| Crystal | Space group | System | measured | Functional | Remark | Result |
|---|---|---|---|---|---|---|
| As6 In7 N1 | No. 160 | - | - | DFT (PBEsol) | - | heat of formation -0.06 eV per atom |
| zinc cobalt nitride (Zn<sub>3</sub>CoN) | No. 123 | - | - | r2SCAN meta-GGA | doubtful: the cell and its end members may not have kept one structure | energy relative to the composition-weighted average of Co<sub>4</sub>N and Zn<sub>4</sub>N in their Pm-3m forms -12.46 meV per atom |
| SrMg2AsP | P3m1 | 3 + 3 superlattice | - | r2SCAN meta-GGA | - | direction-averaged lattice contribution to the thermal conductivity at room temperature 6.004 W m⁻¹ K⁻¹; in-plane (⊥ c) lattice thermal conductivity at room temperature 6.950 W m⁻¹ K⁻¹; c-axis κ<sub>lat</sub> at room temperature 4.112 W m⁻¹ K⁻¹; mean phonon thermal conductivity κ<sub>ph</sub> at room temperature, excluding phonon-isotope scattering 6.081 W m⁻¹ K⁻¹ |
| copper cadmium zinc oxide (CuCd<sub>2</sub>Zn<sub>3</sub>O<sub>6</sub>) | No. 146 | - | - | r2SCAN meta-GGA | doubtful: the run may have ended in a false, metastable or unconverged electronic or spin state | lowest zone-center optical phonon frequency (negative if imaginary) -1332 cm⁻¹ |
| Sc2SnSe | R-3m | - | - | MACE-MPA-0 (machine-learned potential) | - | bulk modulus B<sub>0</sub> 69 GPa |
| scandium bismuth oxide (ScBiO<sub>4</sub>) | No. 65 | - | - | r2SCAN meta-GGA | - | directionally averaged hole effective mass (harmonic mean) 1.659 mₑ; Voigt–Reuss–Hill shear modulus 78.06 GPa; aggregate Young's modulus Y (VRH) 202.2 GPa; Poisson's ratio (Hill) 0.295; polycrystalline longitudinal sound velocity 6.296 km s⁻¹ |
| magnesium indium tin nitride (MgIn<sub>2</sub>SnN<sub>4</sub>) | No. 121 | - | - | HSE12s | - | lowest zone-center optical phonon frequency (negative if imaginary) 145.7 cm⁻¹ |
| Nb-Rh compound NbRh | No. 123 | - | volume 15.38 Å³/atom (diffraction) | CHGNet 0.3.0 (machine-learned potential) | - | mean atomic volume 16.1 Å³ per atom |